DFT results

formula & space group & case & method & remark & result & experimental value \\
\hline
Cd2STe & P3m1 & - & GAM & without LO-TO splitting & highest optical phonon frequency at Γ 262 1/cm & - \\
Sr$_3$CdS$_4$ & Pm-3m & - & AM05 & - & atomic volume 25.3 Å^3/atom & - \\
ScPt$_2$In & I-4m2 & - & r²SCAN & - & lattice parameter a 3.994 Å; lattice constant c 8.712 Å; calculated density 13.14 g/cm³; mean nearest-neighbour distance 2.824 Å & - \\
Sr$_2$BeN$_2$ & I4/mmm & - & HSE & - & theoretical energy gap 1.82 eV & - \\
ZrTiHf2O8 & Immm & - & GGA-PBEsol & - & polycrystalline shear modulus in the Voigt-Reuss-Hill approximation 101.7 GPa; E$_{VRH}$ 264.7 GPa; ν (Hill average) 0.301; v$_L$ (polycrystal) 7.026 km/s; v$_t$ (polycrystal) 3.749 km/s & - \\
1T-vanadium(IV) selenide & - & +3% shear strain between [1-100] and [11-20] & LDA (VWN) & - & density of states within about 0.2 eV of the Fermi energy 0.891 states/eV per atom; average electron speed at the Fermi level 2.654 10⁵ m/s; maximum spin magnetic moment on a single atom 0.029 μ_B & - \\
ordered Ga$_{0.5}$Al$_{0.5}$P$_{0.75}$As$_{0.25}$ & P3m1 & on the lattice of Ga2Al2P3Sb & PET-OMAD-S (machine-learned potential) & without LO-TO splitting & highest optical phonon frequency at Γ 405 1/cm & - \\
PtTlF$_6$ & C2/m & - & optB88-vdW & without LO-TO splitting & highest optical phonon frequency at Γ 558 1/cm & - \\
hafnium lead carbide MAX phase & - & +0.75% biaxial strain in the (0001) plane & PET-MAD-S 1.6 (machine-learned potential) & - & atomic volume 18.1 Å^3/atom & - \\
CaO2 & C2/c & - & HSE06+BSE & - & electron–hole binding energy of the lowest direct excitonic state 1.990 eV; refractive index n at 589 nm with electron-hole interaction 1.863 & CaO2 (tetragonal, I4/mmm): refractive index = 1.895 (at 589 nm) \\
ordered SrS$_{0.5}$Se$_{0.5}$ & R3m & - & GGA-PBEsol & - & atomic volume 28.3 Å^3/atom & - \\
LuTaO$_4$ (lutetium orthotantalate) & Cmc2$_1$ & - & OFR2 & - & theoretical energy gap 3.59 eV & - \\
ordered Au$_4$Sn$_{0.5}$Si$_{0.5}$ & P-42m & - & PET-OMat-S (machine-learned potential) & - & highest Γ-point phonon frequency of the simulation cell 307.9 1/cm & - \\
Ti$_3$ReCo$_2$ & P4/mmm & - & PET-OMat-S (machine-learned potential) & without LO-TO splitting & highest optical phonon frequency at Γ 310 1/cm & - \\
Al$_2$TaC$_3$ & P-3m1 & -1% biaxial strain in the (10-10) plane & r²SCAN & without LO-TO splitting & highest optical phonon frequency at Γ 694 1/cm & - \\
Nb4Al3 & P6/mmm & - & HSE & without LO-TO splitting & highest optical phonon frequency at Γ 497 1/cm & - \\
palmierite-type strontium orthovanadate & - & +1.5% biaxial strain in the (10-10) plane & optB88-vdW & - & theoretical minimum direct band gap 3.827 eV & unstrained Sr3V2O8 (R-3m): band gap = 3.75 eV (powder, UV-vis diffuse reflectance) \\
K2Li2ThO4 & C2/m & - & MACE-MPA-0 (machine-learned potential) & - & atomic volume 16.2 Å^3/atom & - \\
quaternary Heusler CrFeCoGa & F-43m & - & r²SCAN & doubtful: the cells may be in different spin or electronic states, so their differences needn't come from the stated change & atomic volume 12.6 Å^3/atom & - \\
HfIrGe & P-6m2 & - & optB88-vdW & - & ΔH$_f$ -0.71 eV atom⁻¹ & - \\
Cr$_3$CoSn$_2$ & P4mm & - & r²SCAN & doubtful & net magnetic moment μ 0.81 μ_B/atom & - \\
Mg$_3$Pt$_2$Au & P4/mmm & +1.5% biaxial strain in the (110) plane & r²SCAN & without LO-TO splitting & highest optical phonon frequency at Γ 309 1/cm & - \\
ordered Sn$_{0.125}$Ge$_{0.625}$Si$_{0.25}$ & P3m1 & - & GFN1-xTB (tight binding) & - & atomic volume 24.6 Å^3/atom & - \\
HfZr$_2$GeO$_8$ & I-42m & - & HSE & - & E$_{mix}$ (ref. Zr$_3$GeO$_8$ and Hf$_3$GeO$_8$, both I-42m) -2.037 meV per atom & - \\
W2SiGe & P2/m & - & WC & - & density of states within about 0.2 eV of the Fermi energy 0.653 states/eV per atom; average electron speed at the Fermi level 6.685 10⁵ m/s & - \\
Na$_2$PtI$_6$ & R-3 & -1.5% uniaxial strain along [11-20] & rVV10 & - & lowest Γ-point phonon frequency excluding acoustic modes (imaginary reported as negative) 35.65 1/cm & - \\
Al$_7$Sb & P-6m2 & - & r²SCAN & - & atomic volume 17.7 Å^3/atom & - \\
In$_2$AlAs$_2$Bi & Imm2 & - & r²SCAN & - & calculated density 5.765 g/cm³; mean nearest-neighbour distance 2.624 Å; lattice parameter a 4.343 Å; lattice constant b 4.392 Å; lattice constant c 18.59 Å; average nearest-neighbor distance at the 4-coordinate Bi site 2.783 Å & - \\
MoNiSi2 & P4/nmm & on the lattice of TiNiSi2 & OFR2 & - & density of states within about 0.2 eV of the Fermi energy 0.300 states/eV per atom & - \\
Pb$_2$HgSeS$_2$ & C2/c & - & vdW-DF-cx & - & theoretical energy gap 0.00 eV & - \\
ordered AlP$_{0.125}$As$_{0.375}$Sb$_{0.5}$ & R3m & - & HSE & - & theoretical minimum direct band gap 1.090 eV & - \\
YInSbAsO$_8$ & I-4m2 & - & GGA-PBEsol & without LO-TO splitting & highest optical phonon frequency at Γ 860 1/cm & - \\